Simulation summary

| formula | space group | expt. | method | result |
|---|---|---|---|---|
| TbFeB4 | Pbam | - | r2SCAN meta-GGA | formation energy -0.59 eV per atom |
| Ba7Ge2S6 | Imm2 | - | r2SCAN meta-GGA | volume 33.3 Å³ per atom |
| rocksalt zirconium(II) oxide | - | volume = 12.33 Å³/atom (diffraction) | r2SCAN meta-GGA | volume 12.0 Å³ per atom |
| carborundum | Pbca | SiC (4H, P63mc): hole mass = 1 m_e (density-of-states) | r2SCAN, averaged at 300 K, over all directions | mean hole mass 0.82 mₑ |